PBE gives MnFe4Ni11 [Cm] a formation energy of -0.05 eV/atom. PBEsol gives Al3V3N8 (aluminum vanadium nitride) [Pm, No. 6] (biaxial ε∥ = +0.5%, (100) plane) an energy relative to the unstrained cell of 0.482 meV/atom and a mean in-plane stress, positive in tension of 1.353 GPa. r2SCAN predicts that Ti3NbSi2Ge2 [Pmmm, No. 47] has a volume of 15.6 Å³/atom. PBE gives Zn3Mg5S7Se [P3m1, No. 156] an electron effective mass of 0.24 m_e. PET-OMat-S+D3(BJ) (machine-learned potential) predicts that ScMgSe2I [P2/m, No. 10] (remark: without LO-TO splitting) has a highest zone-center phonon of 291 cm-1. revPBE gives CrSeO4 [C2/c, No. 15] a volume of 16.3 Å³/atom. AM05 predicts that RuNiCu intermetallic [Fmm2, No. 42] (at 15 gigapascals) has a computed band gap of 0.00 eV. PBE predicts that AgNi2Al intermetallic [F-43m, No. 216] (at 6 gigapascals) has a computed band gap of 0.00 eV. WC predicts that theta-dinickel silicide has a density of states within about 0.2 eV of the Fermi level of 0.559 states/eV per atom. PBE gives Li4AgF5 (lithium silver fluoride) [I4/mmm, No. 139] a hole mass (harmonic mean over directions) of 0.995 m_e. PET-MAD-S 1.6 (machine-learned potential) gives ordered Hf0.75Ti0.25O2 [Pmm2, No. 25] a volume of 10.9 Å³/atom. r2SCAN predicts that Ni2GeSi [P21/c] has a volume of 12.6 Å³/atom. MACE-MPA-0 (machine-learned potential) gives TiPbCSn [P3m1, No. 156] (remark: without LO-TO splitting) a highest zone-center phonon of 554 cm-1. PBEsol gives ordered Mg0.25Zn0.75S [P3m1, No. 156] (-2.4% uniaxial strain parallel to [0001]) a lowest optical phonon at the zone centre (negative if imaginary) of 46.04 cm⁻¹, a mean electronic relative permittivity of 5.504, a long-wavelength refractive index (mean over directions) of 2.346 and a birefringence (extraordinary less ordinary index) of -0.026. PBE predicts that a 2D sheet of ordered Sn0.5Ge0.5Se (uniaxially strained by -1% along a shortest lattice vector) (remark: without LO-TO splitting) has a highest zone-center phonon of 217 cm-1. PBEsol predicts that FeNiO2 (iron nickel oxide) [C2/m, No. 12] (+1% uniaxial strain parallel to [010]) (remark: doubtful: the average over energy may be far from the value at the Fermi level itself, and can even change the other way) has a density of states within about 0.4 eV of the Fermi level of 0.749 states/eV per atom. PBEsol predicts that ordered Hg0.5Zn0.5Se [P3m1, No. 156] (+4.5% shear, axes [11-20] and [1-100]) has a mean distance to the nearest neighbour of 2.498 Å, a shortest distance from Se to its first shell of neighbours of 2.442 Å and a longest distance from Se to its first shell of neighbours of 2.630 Å. PBEsol gives Sr2ZrNbO6 (strontium zirconium niobium oxide) [P4/mmm, No. 123] (at 6 gigapascals) a change in volume of -3.152 %. r2SCAN gives CdSiO3 [Pmn21] (at 2 GPa) a volume of 12.0 Å³/atom. As measured, CdSiO3 (P21/c) at ambient pressure has a volume of 12.62 Å³/atom (293 K, diffraction). LAK predicts that PbSnAs2 (lead tin arsenide) [I-42d, No. 122] (remark: doubtful: it includes the strain energy of another functional's geometry) has a formation energy of 0.11 eV/atom. PBEsol gives Nb2CN [P3m1] a volume of 13.4 Å³/atom. GFN1-xTB (tight binding) gives SbB7N8 [Amm2, No. 38] a volume of 10.4 Å³/atom. PBEsol predicts that AlZr3C2 MAX phase [P6_3/mmc, No. 194] has a density of states within about 0.4 eV of the Fermi level of 0.307 states/eV per atom. PBE predicts that GaAl4As4Sb [R3m] (-0.8% biaxial strain in the (0001) plane) has a strain normal to the (0001) plane of 0.383 %.